Calculated properties

r2SCAN gives AgAu$_{2}$TeSe$_{3}$Br in Cm a cell length a of 9.562 Å, a length of lattice vector b of 8.299 Å, a unit-cell parameter c of 5.694 Å, a D$_{calc}$ of 7.011 g/cm³, a mean nearest-neighbour distance of 2.534 Å and a β (conventional cell) of 97.32 °.
r²SCAN0 predicts that ordered Ga$_{0.75}$Al$_{0.25}$Sb$_{0.25}$P$_{0.75}$ in Pm has a computed band gap of 1.83 eV.
HSE06 gives IrWO$_{5}$ in I4mm (remark: doubtful) an atomic volume of 17.5 A^3/atom.
HSE06 gives NbCr$_{2}$Si in Ama2 an electronic DOS in a window of about ±0.2 eV centered on the Fermi energy of 0.443 states/eV per atom.
PBEsol+DMFT gives vanadium diantimonide (VSb$_{2}$) in I4/mcm (in the FeSb$_{2}$ lattice) a largest long-lived d-shell local moment in the paramagnetic state of 0.547 Bohr magnetons, a maximum short-time (τ = 0) d-shell moment of 1.980 Bohr magnetons and a QP mass enhancement of 1.449.
r2SCAN predicts that AgGa$_{4}$AlSe$_{8}$ in P$\bar{4}$2m has a D$_{calc}$ of 4.950 g/cm³, a mean nearest-neighbour distance of 2.414 Å, a cell length a of 5.478 Å, a unit-cell parameter c of 11.69 Å and an average distance from the Ga site to its 4 nearest neighbors of 2.435 Å.
r2SCAN predicts that VTl$_{2}$F$_{4}$ in I4/mmm (biaxially strained by +0.8% in the (001) plane) has an out-of-plane strain ε$_{⊥}$ for the (001) orientation of -0.752 %.
PET-OMat-S (machine-learned potential) gives ordered In$_{0.75}$Ga$_{0.25}$P$_{0.75}$Sb$_{0.25}$ in R3m (uniaxially strained by -3% along [1$\bar{1}$00]) a strain energy E$_{s}$ of 6.084 meV per atom and a stress along the uniaxial loading direction (positive for tension) of -2.348 GPa.
HSE06 gives sodium cadmium phosphate (NaCdPO$_{4}$) in I$\bar{4}$ (biaxially strained by -1.5% in the (100) plane) a computed minimum direct band gap of 5.505 eV.
r2SCAN gives stannite copper cadmium tin sulfide (uniaxially strained by +1.2% along [001]) an average lateral strain of -0.460 %.
HSE06 gives ScGaO3 in R32 a computed band gap of 5.74 eV.
r²SCAN+rVV10 predicts that Ge$_{3}$InGaTe$_{6}$ in R3m (in the Ge$_{3}$BiGaTe$_{6}$ lattice) has a softest optical mode frequency at q = 0 (negative if unstable) of 20.71 cm⁻¹.
r2SCAN gives CdZn$_{2}$SeTe$_{2}$ in P2 (+2.4% [010] uniaxial strain, lateral dimensions fixed) (remark: without LO-TO splitting) a highest phonon wavenumber at q = 0 (without LO–TO splitting) of 191 cm⁻¹.
PBEsol predicts that Pb5S4Se in R3m has an atomic volume of 28.0 A^3/atom.
PBEsol gives CdY2Ag in P4/mmm a second-order elastic constant C$_{13}$ of 59.96 GPa, a second-order elastic constant C$_{33}$ of 82.42 GPa, a second-order elastic constant C$_{44}$ of 40.30 GPa, a Voigt-Reuss-Hill Poisson ratio ν$_{VRH}$ of 0.332, a v$_{L}$ (polycrystal) of 3.884 km/s and a speed of sound (shear waves, polycrystal) of 1.950 km/s.
rVV10 gives ordered W$_{0.75}$Mo$_{0.25}$S$_{1.25}$Se$_{0.75}$ in P3m1 (+1.6% [11$\bar{2}$0] uniaxial strain, lateral dimensions fixed) a softest optical mode frequency at q = 0 (negative if unstable) of 14.61 cm⁻¹.
LDA gives Rb$_{2}$LiGaF$_{6}$ in Fm$\bar{3}$m an atomic volume of 12.6 A^3/atom. Experimentally, Rb2LiGaF6 (R-3m) has a volume of 14.17 Å³/atom (diffraction).
HSE06 gives ZrFeRhGa in F$\bar{4}$3m (+1.5% equibiaxial strain in (001), other strain components zero) (remark: without LO-TO splitting) a highest phonon wavenumber at q = 0 (without LO–TO splitting) of 244 cm⁻¹.
OFR2 predicts that MgSc$_{3}$Ru$_{2}$ in P4/mmm has an electronic DOS in a window of about ±0.2 eV centered on the Fermi energy of 0.636 states/eV per atom.
WC predicts that YTi2Ge2 in I4/mmm has an electronic DOS in a window of about ±0.2 eV centered on the Fermi energy of 1.001 states/eV per atom.
PBEsol gives SrPb$_{3}$S$_{4}$ in Cmmm a softest optical mode frequency at q = 0 (negative if unstable) of 43.86 cm⁻¹.
BLYP predicts that SrAs$_{2}$O$_{6}$ in P$\bar{3}$1m has a total (electronic + ionic) dielectric constant of 10.9.
LDA gives CaAl$_{2}$Se$_{3}$S in Ccc2 (remark: doubtful: it includes the strain energy of another functional's geometry) an E$_{form}$ of -1.27 eV/atom.
HSE12 gives NbNi$_{2}$ in Fd$\bar{3}$m an electronic DOS in a window of about ±0.2 eV centered on the Fermi energy of 1.300 states/eV per atom.